Simulation summary

Calculations on alpha-Pb3V2O8 (C2) with r²SCAN+rVV10 yield a volume of 14.8 Å³/atom. Measurements on Pb3V2O8 (R-3m) find a volume of 16.27 Å³/atom (diffraction).

Calculations on CuGaBr4 (P-42c, no. 112) with r²SCAN+rVV10 yield a volume of 27.9 Å³/atom.

With r²SCAN+rVV10, we obtain for CsLiTiSe3 (Cmcm, no. 63) (spin polarisation off) a volume of 25.1 Å³/atom.

With r²SCAN, we obtain for Li3Cu (P63/mmc, no. 194) a volume of 15.3 Å³/atom.

With r²SCAN+rVV10, we obtain for BaAg2Se2 (P63/mmc, no. 194) a volume of 26.2 Å³/atom.

With rev-vdW-DF2, we obtain for TaWS4 (Pmm2, no. 25) a volume of 20.2 Å³/atom.

With r²SCAN, we obtain for Li3Mg3P2N (I-4m2, no. 119) a volume of 14.3 Å³/atom.

With r²SCAN, we obtain for Ru3RhB6 (P3m1, no. 156) a volume of 9.4 Å³/atom.

With r²SCAN, we obtain for Sr3Ti3O6(BO3)2 (P-62m, no. 189) (spin polarisation off) a volume of 12.1 Å³/atom.

With r²SCAN+rVV10, we obtain for 2H-molybdenum diselenide a volume of 20.9 Å³/atom.

With r²SCAN+rVV10, we obtain for SnBi2 (P-3m1, no. 164) a volume of 31.8 Å³/atom.

With r²SCAN+rVV10, we obtain for SrAu2Ga5 (P4mm, no. 99) a volume of 19.9 Å³/atom.

Calculations on Cs5LaTe8 (I-4, no. 82) with r²SCAN+rVV10 yield a volume of 46.7 Å³/atom.

With r²SCAN, we obtain for Li5SbSe (P4/mmm, no. 123) a volume of 17.9 Å³/atom.

Calculations on CuGe2P3 (Cc, no. 9) with HSE yield a volume of 19.2 Å³/atom.

Calculations on SrAgBr (P4/nmm, no. 129) with vdW-DF3-opt2 yield a volume of 27.5 Å³/atom.

With r²SCAN+rVV10, we obtain for sodium sulfate (Na2SO4) (P-3m1, no. 164) a volume of 12.0 Å³/atom. In the lab, Na2SO4 (Cmcm) shows a volume of 12.57 Å³/atom (diffraction).

Calculations on PdBr2F (C2, no. 5) with r²SCAN+rVV10 yield a volume of 23.9 Å³/atom.

Calculations on Cs2CrSnBr6 (P4/mmm, no. 123) with r²SCAN+rVV10 yield a volume of 33.8 Å³/atom.

Calculations on Li25Lu6Ir5 (Pmm2) with r²SCAN yield a volume of 19.8 Å³/atom.

Calculations on YPt2 (Cmcm, no. 63) with r²SCAN yield a volume of 19.3 Å³/atom. Measurements on YPt2 (Fd-3m) find a volume of 18.22 Å³/atom (diffraction).

Calculations on NaAlGeSe4 (I222, no. 23) with r²SCAN+rVV10 yield a volume of 26.3 Å³/atom.

Calculations on NaMgAs (P4/nmm) with r²SCAN+rVV10 yield a volume of 22.6 Å³/atom. In the lab, it shows a volume of 23.18 Å³/atom (diffraction).

Calculations on Sc3Be3SiAs (R3m, no. 160) with r²SCAN+rVV10 yield a volume of 15.6 Å³/atom.